compound & symmetry & system & theory & remark & result & observed \\
\hline
La4S2TeSeH4 & C2/m & +1.6% biaxial strain in the (001) plane & DFT (r2SCAN) & - & theoretical smallest direct gap 2.465 eV & - \\
orthorhombic Pb$_{3}$Sn$_{2}$Se$_{2}$Te$_{3}$ & Imm2 & - & hybrid DFT (HSE06) & - & theoretical smallest direct gap 0.441 eV & - \\
BaCaS2 & R-3m & on the lattice of SrCaS2 & DFT (r2SCAN) & - & theoretical smallest direct gap 2.697 eV & - \\
orthorhombic Ga$_{2}$Te$_{5}$ (digallium pentatelluride) & Cmc2$_{1}$ & - & r2SCAN+D3(BJ) & - & theoretical smallest direct gap 1.015 eV & Ga2Te5 (I4/m): smallest direct gap = 1.36 eV (film, optical absorption corrected for scattering) \\
monoclinic GeSeH$_{2}$ & Cm & - & DFT (r2SCAN) & - & theoretical smallest direct gap 2.736 eV & - \\
tetragonal KCdCl$_{2}$Br & P4/mmm & - & SCAN+rVV10 & - & theoretical smallest direct gap 2.753 eV & - \\
monoclinic ZrTe$_{2}$S$_{6}$ & C2/m & - & HSE06+D3(BJ) & - & theoretical smallest direct gap 1.357 eV & - \\
rhombohedral CsLaTl$_{2}$I$_{6}$ & R3 & - & revM06 & doubtful: it relaxed to a cell whose proportions differ from the given one's by over 8% & theoretical smallest direct gap 5.658 eV & - \\
cubic PbHg$_{3}$Te$_{4}$ & P$\bar{4}$3m & - & hybrid DFT (HSE06) & - & theoretical smallest direct gap 1.139 eV; hole mass (harmonic mean over directions) 0.905 m_e & - \\
SiGe & P-6m2 & - & DFT (LDA) & - & theoretical smallest direct gap 0.468 eV & - \\
trigonal AlB$_{2}$P$_{3}$ & P3m1 & under 8 GPa pressure & PBE0-1/3 & - & theoretical smallest direct gap 3.295 eV & - \\
K2SnH6 & Fm-3m & - & DD-r2SCANH & - & theoretical smallest direct gap 4.037 eV & - \\